First-principles data

Formula  Space group  Case  Functional  Calculated band gap Eg [eV]  lab value
AlB4N3P2  #160  under biaxial strain of -3% in the (0001) plane, other dimensions fixed  r2SCANh  0.61  -
molybdenum tin platinum selenide (MoSnPt2Se8)  #10  -  HSE06  0.00  -
gallium aluminum phosphide (Ga2Al3P5)  #160  pressure: 4 GPa  LDA  1.23  -
indium bismuth sulfide (InBiS3)  #36  -  DD-r2SCANH+SOC  1.91  InBiS3 (Pnma): band gap = 1.3 eV (film, 500 nm, optical absorption)
Ir3Ru  Pm-3m  -  PBEsol+SOC  0.00  -
LaPbSbO6  #149  pressure: 20 GPa  HSE06  4.20  -
CaHe2SnF6  #225  -  HSE06  8.46  -
copper mercury lead sulfide (Cu2HgPbS4)  #121  at the lattice parameters of Cu2HgGeS4  GAM  0.00  -
zirconium palladium arsenide (Zr3Pd4As4)  #121  -  SCAN  0.70  -
rubidium potassium magnesium chloride (RbKMgCl4)  #107  -  HSE06  6.25  -
lanthanum palladium zinc germanide (LaPdZnGe2)  #119  -  WC  0.00  -
intermetallic LiRhIn2  #225  -  r²SCAN  0.00  -
PbNb2O6  C2/m  -3% biaxial strain in the (001) plane  r2SCAN+rVV10  2.99  -
Sn3SeTe2  #164  -  WC  0.00  -
hafnium zirconium oxide (HfZrO4)  #88  -  sX-LDA  5.74  -
Cu2GeTe3  #44  -1.5% axial strain in the [001] direction  HSE06  0.00  -